1. Rh [R-3m], at 4.5 GPa: PBEsol volume 13.3 Å^3/atom; vs lab value: Rh (Fm-3m) at ambient pressure: volume 13.75 Å³/atom (diffraction)
2. Zr10MnW [P-1]: PET-OMat-S (machine-learned potential) volume 21.4 Å^3/atom
3. CSe2 [Pa-3]: PET-OMat-S+D3(BJ) (machine-learned potential) volume 29.7 Å^3/atom
4. Li2O [Pnma], +1.5% biaxial strain in the (100) plane: HSE06 volume 7.7 Å^3/atom; vs lab value: unstrained Li2O (Fm-3m): volume 8.19 Å³/atom (diffraction)
5. BeCP2 [I-42d]: HSE06 volume 19.4 Å^3/atom
6. Ga7AlTe3Se5 [P3m1], -0.75% biaxial strain in the (0001) plane: MACE-MPA-0+D3(BJ) (machine-learned potential) volume 26.1 Å^3/atom
7. Ba2SrCu3As3 [R32]: r²SCAN volume 24.2 Å^3/atom
8. Kr [Fm-3m]: r²SCAN+D3(BJ) volume 46.3 Å^3/atom